Simulation summary

AlIn3P2Sb2 in Cm | PET-MAD-S 1.6 (machine-learned potential) | shear modulus (Hill average): 26.70 GPa | Young's modulus (Hill average): 68.86 GPa | highest zone-centre vibration of the computed cell: 388.9 cm⁻¹ | energy of mixing from In2PSb and Al2PSb in the Cm structure: 11.80 meV/atom | Poisson's ratio (Hill average): 0.289 | Vickers hardness (empirical estimate): 4.032 GPa
Al1 Mg1 in R3̄m | DFT (PBE) | density of states within about 0.2 eV of the Fermi level: 0.401 states/eV per atom | mean Fermi velocity: 11.99 10⁵ m/s
O8 Ru3 Ti1 in Cmmm, N atom occupying an O lattice site (N_O) (site 3 of 3), sublattice concentration 1/16 | DFT (PBEsol) | lattice constant a: 6.593 Å | lattice constant b: 6.591 Å | lattice constant c: 5.731 Å | mean distance from the doped site to its 3 nearest neighbours: 1.875 Å | change in volume per atom: -0.098 %
Se4 Sn1 Ta1 in C2/m, 2D form, 1-layer | PBE+D3(BJ) | work function: 5.3 eV
Cd2 Hg1 Se1 Te2(112̄0) slab in P3m1, 6.8 Å slab | HSEsol | calculated smallest direct gap: 1.895 eV
Hf1 Se4 Ti1 in Pc | MACE-MPA-0 (machine-learned potential) | lowest optical phonon at the zone centre (negative if imaginary): 52.10 cm⁻¹
Al1 As1 Ga3 Sb3 in R3m, neutral Sb-on-As antisite defect (Sb_As), 32-atom supercell | DFT (PBEsol) | mean outward shift of the defect site's first shell of neighbours: 0.116 Å | largest shift of a host atom: 0.126 Å
tungsten diselenide, neutral vacant W site (Va_W) in a sheet, 36-atom supercell | hybrid DFT (HSE06) (remark: doubtful) | electron affinity: 4.6 eV
Al1 In1 P2(010) slab in Cm, 8.0 Å slab | MACE-MPA-0 (machine-learned potential) | surface energy: 0.6 J/m²
Al4 Ni3 in P1̄, neutral vacant Ni site (Va_Ni) (8-fold site), 35-atom supercell | DFT (r2SCAN) | density of states within about 0.4 eV of the Fermi level: 0.471 states/eV per atom
Ga2 Li1 Sc2 in P4/mbm | PET-MAD-S 1.6 (machine-learned potential) | lowest optical phonon at the zone centre (negative if imaginary): 77.80 cm⁻¹
Al2 Ga3 In1 N6 in P3m1, neutral vacant Ga site (Va_Ga) (site 3 of 3), pure-element reservoirs, 36-atom supercell | DFT (PBEsol) (remark: doubtful) | formation energy: 7.3 eV
Cd1 Mn1 Te2(101̄0) slab in P3̄m1, 14.7 Å slab | DFT (PBEsol) (remark: not the ground state) | work function: 4.9 eV
Hf2 S10 Ti2 Zr1 in C2, 2D form, 2-layer stack | PBE+D3(BJ) | mean distance to the nearest neighbour: 2.459 Å | height between the outermost atoms: 8.603 Å | mean spacing of the layers: 5.690 Å
Ga6P2As3Sb in P3m1, neutral P-on-Ga antisite (site 5 of 6), 36-atom cell, from the pure elements | DFT-LDA (remark: doubtful: it includes the strain energy of another functional's geometry) | formation energy: 2.2 eV
IrO2 in Pa-3, (001) surface, 7.3 Å film | DFT (r2SCAN) | work function: 5.5 eV
hafnium mononitride in I4/mmm, neutral vacant N site (Va_N), 32-atom simulation cell, -1% equibiaxial strain parallel to (001) | DFT (PBEsol) | density of states within about 0.4 eV of the Fermi level: 0.312 states/eV per atom
Li2 Nb1 O6 Ta1 in R3, Mo atom occupying a Ta lattice site (Mo_Ta), sublattice concentration 1/4 | AM05 | calculated widest gap near the Fermi level: 2.534 eV | calculated gap between filled and empty levels: 0.000 eV
Al1 F8 Sc1 Tl2 in I4/mmm | DFT (PBEsol) (remark: doubtful) | electron effective mass: 0.52 electron masses
D022 niobium trialuminide, Ge atom occupying an Al lattice site (Ge_Al) (site 2 of 2), sublattice concentration 1/27 | DFT (r2SCAN) (remark: doubtful: it includes the strain energy of another functional's geometry) | substitution energy: 0.7 eV
Ge1 Mo1 Si5 W2(010) slab in Cm, 9.1 Å slab | DFT (r2SCAN) | work function: 4.3 eV
O1 Pb4 S3, 2D form | DFT (PBE) | formation energy: -0.4 eV per atom
NiIn2 in I4/mcm, (101) surface, 6.3 Å film | DFT (PBE) | surface energy: 0.7 J/m²
B2 Co1 Ni1(100) slab in Pmn2₁, 4.5 Å slab | r2SCAN+rVV10 (remark: doubtful: it includes the strain energy of another functional's geometry) | surface energy: 3.3 J/m²
ZrS2 in P21/c, (010) surface, 12.7 Å film | DFT (PBE) | ionization energy: 4.1 eV; vs measured: ZrS2 (P-3m1): ionisation energy 6.9 eV (single crystal, (001) face, photoemission threshold)
Pb2 S3 Sn1(110) slab in I4/mmm, 11.9 Å slab | DFT (r2SCAN) | electron affinity: 3.1 eV
scandia in R3̄c, N atom occupying an O lattice site (N_O), sublattice concentration 1/24 | DFT (r2SCAN) | substitution energy: 5.6 eV
Ge1 O4 Si1(010) slab in P2₁/c, 8.7 Å slab | DFT (PBE) | ionization energy: 8.4 eV
Co3 Ni2 Si10 in R3̄m | PET-OMat-S (machine-learned potential) | formation energy: -0.4 eV per atom
antimony sulfide in Pnma, 2D form, 2-layer stack | PBE+D3(BJ) | ionization energy: 5.3 eV
vacancy-ordered double perovskite Rb₂WCl₆ in Fm3̄m, neutral native W interstitial (Wᵢ), pure-element reservoirs, 36-atom supercell | r2SCAN+SOC (remark: doubtful: it includes the strain energy of another functional's geometry) | formation energy: 3.7 eV
1T-titanium diselenide, 2D form, 4-layer stack | PBE+D3(BJ) | work function: 5.3 eV